Computed values

Compound & Space group & System & experiment & Functional & Remark & Result \\
\hline
intermetallic Co3AuSn2 & - & (10-10)-oriented slab, around 11 Å in thickness, indices relative to the ordered structure's axes, outermost Sn exchanged for In & - & GGA-PBEsol & - & work function Φ 4.46 eV \\
AgBO2 & I-42d & (110) surface, 8.2 Å film & - & r²SCAN & - & average nearest-neighbor distance 1.664 Å; distance between the top and bottom atomic planes of the slab 7.503 Å; shortest interatomic distance 1.340 Å \\
AuSnSb & P3m1 & neutral Sb vacancy, 27-atom cell & - & r²SCAN & - & average nearest-neighbor outward relaxation at the defect site 0.015 Å; maximum host-atom displacement Δr_max 0.129 Å \\
chalcopyrite ZnSnAs2 & I-42d & Rh substituting for Zn, 1 in 8 & - & PET-OMat-S (machine-learned potential) & - & substitutional energy 0.91 eV \\
TaMo3Se8 & Pm & - & - & HSE06+D3(BJ) & doubtful: the average over energy may be far from the value at the Fermi level itself, and can even change the other way & density of states within about 0.4 eV of the Fermi energy 0.228 states/eV per atom \\
ZrSnS4 (zirconium tin sulfide) & - & neutral Sn_Zr in a sheet, supercell of 36 atoms & - & r2SCAN+D3(BJ)-ATM & - & ionisation energy 7.00 eV \\
intermetallic TaNb5Ir2 & P-4m2 & Hf_Nb (site 2 of 2), substituted fraction x = 1/20 & - & r²SCAN & - & density of states within about 0.4 eV of the Fermi energy 0.628 states/eV per atom \\
LiMg2ScTe4 (lithium magnesium scandium telluride) & Fmm2 & - & - & r2SCANh & - & calculated bandgap energy 3.11 eV \\
LaIrAs2 (lanthanum iridium arsenide) & R-3m & - & - & optB88-vdW & doubtful & density of states within about 0.2 eV of the Fermi energy 0.084 states/eV per atom \\
Y4HfN5 & I4/m & B substituting for N (next to 2 Hf and 4 Y), 1 in 15 & - & MACE-MPA-0 (machine-learned potential) & - & substitutional energy 4.02 eV \\
LaN2OTa & P21/m & - & LaN2OTa (alloy, Imma): band gap = 2.0 eV (optical measurement) & r2SCAN+D3(BJ)-ATM & - & calculated min. direct gap 3.029 eV \\
alpha-LiN3 (010) & - & 11.5-Å-thick slab & - & r²SCAN & - & calculated bandgap energy 4.21 eV \\
intermetallic Ti4Mo3 (100) & C2/m & 9.5-Å-thick slab & - & DFT-LDA & - & work function Φ 3.80 eV \\
intermetallic Mg2Zr4In9Pb & Cm & mid pair & - & MS0 & doubtful: it includes the strain energy of another functional's geometry & pair binding energy (negative = bound) -0.074 eV \\
intermetallic Ir8Al (001) & I4/mmm & 7.7-Å-thick slab & - & DFT-LDA & - & density of states within about 0.2 eV of the Fermi energy 1.253 states/eV per atom \\
intermetallic NbFe2 & Fd-3m & - & - & HSE & - & density of states within about 0.4 eV of the Fermi energy 0.662 states/eV per atom; degree of spin polarisation around E_F 44.34 %; maximum atom-resolved spin moment 2.834 Bohr magnetons \\
Ag2Br2Cl3Cs3 (100) & I4/mmm & 5.1-Å-thick slab & - & HISS & - & EA 2.03 eV \\
intermetallic RhNi5Cu6 (001) & P2/m & 6.1-Å-thick slab & - & r²SCAN & doubtful & E_surf 1.85 J/m2 \\
Ba4MnTaO8 (barium manganese tantalum oxide) & Cmmm & neutral H_i, supercell of 28 atoms & - & r²SCAN & - & M_tot per cell 9 Bohr magnetons; maximum atom-resolved spin moment 4.414 Bohr magnetons \\
intermetallic Hf2IrAl3 & R-3m & neutral V_Ir, supercell of 24 atoms & - & OFR2 & - & density of states within about 0.4 eV of the Fermi energy 0.692 states/eV per atom \\
intermetallic Sr3Au2Sn (101) & P4/mmm & 3.6-Å-thick slab & - & GGA-PBEsol & - & work function Φ 2.86 eV \\
FeN2 (iron nitride) & Pnnm & - & - & GGA-PBEsol & - & density of states within about 0.4 eV of the Fermi energy 0.894 states/eV per atom \\
Sc3Ge2 (scandium germanide) & R-3 & Ti_Sc (13-fold site), substituted fraction x = 1/18 & - & r²SCAN & - & substitutional energy 0.64 eV \\
CuAgCl8 & C2 & - & - & vdW-DF-cx & - & average volume per atom 28.2 Å^3/atom \\